First-principles data

Al3IrW in #107; PBE; formation energy from the elements -0.32 eV/atom
ScLuPCl in #160; PBE (remark: doubtful: it includes the strain energy of another functional's geometry); formation energy from the elements -1.46 eV/atom
Sr6N2PSb in #123, in the Ca6N2PSb lattice; PBE+D3(BJ); calculated energy band gap 0.00 eV
MoWSeS2Te, sheet, +1.6% uniaxial strain along the shortest lattice vector, other dimensions fixed; HSE06@PBE; calculated minimum direct band gap 2.125 eV
Pd3Pt5Si8 in #6, +2% strain along the [001] axis, no transverse cell relaxation; PET-OMAD-S (machine-learned potential); strain energy per atom 4.673 meV atom⁻¹; uniaxial stress (tension positive) 4.958 GPa
Al2Ti in Fm-3m; PBEsol; calculated energy band gap 0.00 eV
YB3O6 in #72, +1.2% isotropic strain within the (100) plane; PBEsol; hole effective mass (harmonic mean over directions) 2.147 mₑ; strain energy per atom 3.380 meV atom⁻¹; average in-plane normal stress (+ tensile, − compressive) 4.540 GPa
MnP2O7 in #176, FM ordering; PBEsol; net magnetic moment μ 0.30 μ_B/atom
InGaAlAs3 in P3m1; PBEsol; volume 24.5 Å³ per atom
SnCu2MgSe4 in #12; PET-OMAD-S (machine-learned potential) (remark: doubtful: it relaxed to a cell whose proportions differ from the given one's by over 8%); modulus of rigidity (Hill average) 30.43 GPa; E_Hill 80.28 GPa; isotropic Poisson ratio (VRH) 0.319; v_L (polycrystal) 4.237 km s⁻¹; transverse sound velocity v_t of the polycrystalline aggregate 2.185 km s⁻¹; elastic-constant Debye temperature T_D 272.6 K
rhombohedral TiBaO3 in #160, +3% isotropic strain within the (0001) plane; PET-MAD-S 1.6+D3(BJ) (machine-learned potential); volume 13.5 Å³ per atom; vs experiment: unstrained TiBaO3 (R3m): volume 12.84 Å³/atom (diffraction)
AuCr6Ge4 in #166; PBE; calculated k-mesh bandgap (can be wider than the actual bandgap, values under 0.1 eV given as 0) 0.00 eV